PBEsol predicts that TiVGe2 (Pmm2) has an atomic volume of 14.8 Å³/atom. PBEsol predicts that the (11-20) LaNi$_2$Si surface (No. 166) (4.0 Å thick film) has a vacuum work function of 3.77 eV. PBE gives Si$_6$CSn$_3$Ge$_2$ (No. 8) a density ρ of 4.491 g/cc, a ⟨d$_{NN}$⟩ of 2.321 Å, a unit-cell edge length a of 17.45 Å, a lattice constant b of 3.198 Å, a unit cell dimension c of 9.119 Å and an angle between the a and c axes of the conventional cell of 97.83 deg. r2SCAN gives the (110) pyrite-type NiS$_2$ surface (5.9 Å thick film) (remark: doubtful: it includes the strain energy of another functional's geometry) a surface formation energy of 0.62 J/m2. PBE gives the (010) B27 TiSi surface (7.3 Å thick film) a vacuum work function of 3.94 eV. CHGNet 0.3.0+D3(BJ) (machine-learned potential) predicts that corundum-type In$_2$O$_3$ has an atomic volume of 13.0 Å³/atom. When In2O3 (R-3c) is measured, the volume is 12.61 Å³/atom (diffraction). PBEsol predicts that the (001) rock-salt YN surface (No. 225) (14.6 Å thick film) (remark: doubtful: the gap is so narrow that the bands may be crossed or inverted) has a calculated direct band gap of 0.083 eV. As measured, bulk YN (Fm-3m) has a smallest direct gap of 1.45 eV (powder, optical absorption edge). r²SCAN+D3(BJ) gives Bi$_2$S$_2$ICl (No. 31) a density ρ of 6.287 g/cc, a ⟨d$_{NN}$⟩ of 2.747 Å, a unit-cell edge length a of 4.090 Å, a lattice constant b of 8.473 Å, a unit cell dimension c of 9.824 Å and a mean Cl–neighbor distance (2 nearest neighbors) of 2.888 Å. SevenNet-l3i5 (machine-learned potential) gives the (11-20) PtPb surface (No. 194) (4.3 Å thick film) a surface formation energy of 0.49 J/m2. PBEsol gives the (11-20) surface of PdNiSi4 (R-3m) (5.9 Å film) a surface formation energy of 1.27 J/m2. PBEsol gives the (010) Ta$_4$V surface (No. 69) (9.2 Å thick film) a ⟨d$_{NN}$⟩ of 2.688 Å, a film thickness (nucleus to nucleus) of 6.792 Å and a smallest interatomic separation of 2.555 Å. BLYP predicts that TiAuCu$_2$ (No. 123) has a calculated band gap E$_g$ of 0.00 eV. PBE predicts that substitutional I on the Te site (ITe) (site 3 of 6) in a sheet of Bi$_3$SbTe$_6$ (substituted fraction x = 1/12) has a substitution energy of 0.18 eV. LDA predicts that a two-dimensional crystal of Cr$_4$SO$_3$Br$_4$ has a calculated band gap E$_g$ of 0.25 eV. HSE06@PBE gives a sheet of beta-GaSe (P63/mmc) (1 layer) a calculated band gap E$_g$ of 2.86 eV. Measurements on GaSe (P63/mmc) find a band gap of 3.0 eV (film, doped, 2 layers, 77 K, scanning tunnelling spectroscopy). HSE06 gives Hf3Sb2S3 (P-62m) a calculated band gap E$_g$ of 0.00 eV.